Computed values

Crystal & Symmetry & Method & Remark & Highest zone-center phonon [cm-1] & lab value \\
\hline
Ba$_{3}$UN$_{4}$ & Fmm2, No. 42 & DFT (r2SCAN) & without LO-TO splitting & 648 & - \\
NiCrO$_{4}$ & Cmcm, No. 63 & r²SCAN+U & without LO-TO splitting & 992 & highest zone-centre phonon 925 cm⁻¹ (powder, infrared absorption) \\
Zn$_{2}$Mn$_{2}$Nb$_{2}$O$_{9}$ & P$\bar{3}$c1, No. 165 & r²SCAN+U & without LO-TO splitting & 784 & - \\
K$_{2}$TiF$_{6}$ & P6$_{3}$mc, No. 186 & DFT (r2SCAN) & without LO-TO splitting & 661 & K2TiF6 (trigonal, P-3m1): highest zone-centre phonon 614 cm⁻¹ (powder, Raman and INS) \\
As$_{2}$TeSe$_{2}$ & R3m, No. 160 & r²SCAN+rVV10 & without LO-TO splitting & 236 & - \\
B2 Fe3 U1 & P6/mmm & DFT (r2SCAN) & without LO-TO splitting & 614 & - \\
Ca$_{2}$ScCrO$_{6}$ & P2$_{1}$/c, No. 14 & r²SCAN+U & has imaginary modes; without LO-TO splitting & 771 & - \\
Ag$_{4}$ScF$_{7}$ & C2/m, No. 12 & DFT (r2SCAN) & has imaginary modes; without LO-TO splitting & 532 & - \\
CsBeF$_{3}$ & Pnma, No. 62 & DFT (r2SCAN) & without LO-TO splitting & 925 & - \\
Sr$_{2}$CaSnSe$_{4}$ & P2/m, No. 10 & r²SCAN+rVV10 & without LO-TO splitting & 204 & - \\
Si3As4 & P-43m & DFT (r2SCAN) & without LO-TO splitting & 432 & - \\
NH$_{4}$V(HPO$_{3}$)$_{2}$ & Cmc2$_{1}$, No. 36 & r²SCAN+U+rVV10 & without LO-TO splitting & 3535 & - \\
Ca$_{2}$ZrF$_{8}$ & I$\bar{4}$2m, No. 121 & DFT (r2SCAN) & has imaginary modes; without LO-TO splitting & 595 & - \\
B1 CdS & - & DFT (r2SCAN) & without LO-TO splitting & 139 & CdS (F-43m): highest zone-centre phonon 246 cm⁻¹ (film, 4.1 nm, 100 K, in situ resonant Raman) \\
KNaEuTaO$_{5}$ & P4/nmm, No. 129 & DFT (r2SCAN) & without LO-TO splitting & 817 & - \\
LaPtCrO$_{6}$ & P$\bar{3}$1c, No. 163 & DFT (r2SCAN) & without LO-TO splitting & 676 & - \\
BaZrWO$_{6}$ & P$\bar{3}$1c, No. 163 & DFT (r2SCAN) & without LO-TO splitting & 789 & - \\
Li3AmSb2 & P-3m1 & DFT (r2SCAN) & without LO-TO splitting & 378 & - \\
AgGeF$_{5}$ & C2/c, No. 15 & DFT (r2SCAN) & without LO-TO splitting & 645 & - \\
Si$_{2}$BP & I$\bar{4}$2d, No. 122 & DFT (r2SCAN) & without LO-TO splitting & 764 & - \\
SrMg2Pd & Cmcm & DFT (r2SCAN) & without LO-TO splitting & 248 & - \\
Heusler Co$_{2}$HfAl & - & DFT (r2SCAN) & without LO-TO splitting & 316 & - \\
Y4MgS7 & Cm & DFT (r2SCAN) & without LO-TO splitting & 337 & - \\
SrIn$_{2}$Te$_{2}$Se$_{2}$ & Cccm, No. 66 & r²SCAN+rVV10 & without LO-TO splitting & 228 & - \\